{"formula": "Co2NiFeZr8", "sg": "P4212", "case": "2 + 2 superlattice", "xc": "r²SCAN", "average volume per atom [Å³ per atom]": 18.4}
{"formula": "MoVC2", "sg": "P3m1", "case": "2 + 2 superlattice", "xc": "PET-OMat-S (machine-learned potential)", "average volume per atom [Å³ per atom]": 9.9}
{"formula": "UNi4Sn", "sg": "F-43m", "xc": "PBEsol", "average volume per atom [Å³ per atom]": 13.9}
{"formula": "Zn2Sc4SeS", "sg": "C2/m", "case": "2 + 2 superlattice", "xc": "PET-MAD-S 1.6 (machine-learned potential)", "average volume per atom [Å³ per atom]": 19.3}
{"formula": "PbSnIr", "sg": "P4/nmm", "case": "1 + 1 superlattice", "xc": "rSCAN", "average volume per atom [Å³ per atom]": 22.9}
{"formula": "In6ZrHf", "sg": "P4/nmm", "case": "2 + 2 superlattice", "xc": "PET-OMat-S (machine-learned potential)", "average volume per atom [Å³ per atom]": 22.9}
{"formula": "Pt2Mg3Ag3", "sg": "R-3m", "case": "1 + 1 superlattice", "xc": "PET-OMat-S (machine-learned potential)", "average volume per atom [Å³ per atom]": 17.1}
{"formula": "Ni6SnMn", "sg": "P4/mmm", "case": "1 + 1 superlattice", "xc": "LDA", "average volume per atom [Å³ per atom]": 11.2}
{"formula": "CdPbAs2", "sg": "I-42d", "xc": "PBEsol", "average volume per atom [Å³ per atom]": 29.5}
{"formula": "GaAl", "sg": "Amm2", "case": "3 + 3 superlattice", "xc": "PET-MAD-S 1.6 (machine-learned potential)", "remark": "doubtful: it relaxed to a cell whose proportions differ from the given one's by over 8%", "average volume per atom [Å³ per atom]": 17.5}
{"formula": "GaInAs2", "sg": "P3m1", "case": "3 + 3 superlattice", "xc": "GFN1-xTB (tight binding)", "average volume per atom [Å³ per atom]": 25.3}
{"formula": "δ-TiN", "experimental value": "volume 9.49 Å³/atom (diffraction)", "xc": "PET-OMat-S (machine-learned potential)", "average volume per atom [Å³ per atom]": 9.6}
{"formula": "Cd2Ag2ScLaP4", "sg": "P3m1", "case": "1 + 1 superlattice", "xc": "PET-OMat-S (machine-learned potential)", "average volume per atom [Å³ per atom]": 21.1}
{"formula": "ZrSeS", "sg": "P2/m", "xc": "r2SCAN+D3(BJ)", "average volume per atom [Å³ per atom]": 24.2}
{"formula": "Cd2Pb2S3Se", "sg": "R3m", "xc": "MACE-MPA-0 (machine-learned potential)", "average volume per atom [Å³ per atom]": 24.4}
{"formula": "cubic CaSiO3 perovskite", "sg": "Pm-3m", "experimental value": "CaSiO3 (P-1): volume 12.18 Å³/atom (diffraction)", "xc": "SCAN", "average volume per atom [Å³ per atom]": 9.1}